First-principles data

crystal, space group, system, theory, remark, result, experiment
indium aluminum nitride (InAl2N3), -, "(11-20) thin film, approximately 10 Å thick, indexed in the ordered unit cell, with Ga on the outermost In sites", r2SCAN, -, calculated minimum vertical band gap 1.808 eV, -
strontium nitride (Sr2N), #166, "(11-20) surface plane, film 7.6 angstroms in thickness", PBEsol, -, surface energy γ 0.6 J/m2, -
MoSeTe, #8, "2D slab, layer count 1", r2SCAN, -, hole effective mass (harmonic mean over directions) 0.771 m0, -
TaNbCN, #8, "(010) surface plane, film 7.5 angstroms in thickness", PBE, -, surface energy γ 2.8 J/m2, -
rock-salt SrS, #225, -, MACE-MPA-0 (machine-learned potential), -, average volume per atom 28 Å3/atom, volume 27.26 Å³/atom (diffraction)
indium antimonide (InSb), -, "(110) thin film, thickness ≈ 9 Å, N substituted for the outermost Sb", PBE, -, mean nearest-neighbour distance 2.408 angstrom; separation of the outermost nuclei along the surface normal 5.450 angstrom; nearest-neighbor distance between a substituted site and the rest of the film 2.128 angstrom, -
Ru2AlGe, P4/mmm, -, PBE, -, average volume per atom 14 Å3/atom, -
magnesium lead iodide (MgPb3I8), #10, "neutral H in an interstitial position (H_i), 24-atom cell, chemical potentials of the pure elements", PBE+D3(BJ), -, formation enthalpy 2.0 eV, -
cadmium tin oxide (CdSn5O6), #25, "neutral Sn vacancy defect (v_Sn) (site 3 of 3), 24-atom cell, chemical potentials of the pure elements", optB86b-vdW, doubtful: it includes the strain energy of another functional's geometry, formation enthalpy 2.9 eV, -
TaGeC2, #186, "(10-10) surface plane, film 8.4 angstroms in thickness", LDA, -, density of states N(E) averaged over approximately EF ± 0.2 eV 0.322 states/eV per atom, -
PtPdSi2, Pmn21, "neutral Si vacancy (site 1 of 2), 32-atom cell, from the pure elements", rev-vdW-DF2, doubtful: it includes the strain energy of another functional's geometry, formation enthalpy 1.1 eV, -
RuPt intermetallic, #123, "Ag substitutional on Ru (Ag_Ru), -1.6% biaxial strain in the (001) plane, 1/16 doping", PET-OMat-S (machine-learned potential), -, substitutional energy 0.3 eV, -
In2AlSb3, I-4m2, "(100) surface, 9.1 Å film", LAK, -, ionisation energy 4.8 eV, -
Mg6SiSnGe, #44, -, PBEsol, -, ΔEf -0.2 eV atom⁻¹, -
Hf2ZrTiNb2N6, #5, -, PET-OMAD-S (machine-learned potential), -, ΔEf -1.7 eV atom⁻¹, -
In3GaP2As2, Cm, "(010) surface, 8.3 Å film", MS2, -, electron affinity 3.9 eV, -
Ba6SiGeI4, #43, "(010) surface plane, film 7.1 angstroms in thickness", SevenNet-0 (machine-learned potential), -, surface energy γ 0.2 J/m2, -
vanadium sulfide (VS2), #166, -, PBE+D3(BJ), -, ΔEf -1.0 eV atom⁻¹, -
HfZr3N4, Pm-3m, "C substituting for N (next to 6 Zr), 1 in 32", LAK, -, density of states N(E) averaged over approximately EF ± 0.4 eV 0.322 states/eV per atom, -
Si3Ge3N8, #5, -, PBEsol, -, average bond length from Ge to its 4 closest atoms 1.844 angstrom; average bond length from Si to its 4 closest atoms 1.750 angstrom, -
zinc gold germanide (ZnAuGe2), #31, -, PBE, -, a 4.003 angstrom; unit-cell parameter b 6.515 angstrom; lattice parameter c 5.829 angstrom; crystallographic density Dx 8.906 g cm⁻³; mean nearest-neighbour distance 2.664 angstrom; shortest nearest-neighbor distance 2.605 angstrom, -
Pb7S6Se, #12, "(110) surface plane, film 8.3 angstroms in thickness", LDA, -, electron affinity 3.9 eV, -
GeP3, #166, -, PBEsol, -, average volume per atom 17 Å3/atom, volume 17.81 Å³/atom (diffraction)
C15 YIr2, Fd-3m, "neutral Ir vacancy, 24-atom cell, Ir-rich", PET-OMAD-S (machine-learned potential), -, formation enthalpy 2.3 eV, -
Ga4AlPAs4, #44, -, r2SCAN, -, calculated minimum vertical band gap 1.426 eV, -
potassium selenide (K2Se3), #36, "(110) surface plane, film 6.0 angstroms in thickness", HSE06@PBE, -, ionisation energy 4.8 eV, -
niobium tungsten silicide (NbW2Si6), #12, "(110) surface plane, film 8.6 angstroms in thickness", MACE-MPA-0 (machine-learned potential), -, surface energy γ 2.2 J/m2, -
AgNiAl intermetallic, #107, "(110) surface plane, film 4.2 angstroms in thickness", r2SCAN, -, vacuum work function 4.4 eV, -
TiNiCuZn, P4mm, "(110) surface, 6.5 Å film", r2SCAN+rVV10, -, density of states N(E) averaged over approximately EF ± 0.2 eV 0.692 states/eV per atom, -
In3Sb2As, Cmc21, -, MACE-MPA-0 (machine-learned potential), -, average volume per atom 34 Å3/atom, -
half-Heusler YPtBi, -, "(110) surface plane, film 4.8 angstroms in thickness", PBEsol, -, ionisation energy 3.5 eV, -
wurtzite ZnO, P63mc, "(10-10) surface, 11.2 Å film", PBE+D3(BJ)+U, doubtful: it includes the strain energy of another functional's geometry, surface energy γ 1.2 J/m2, -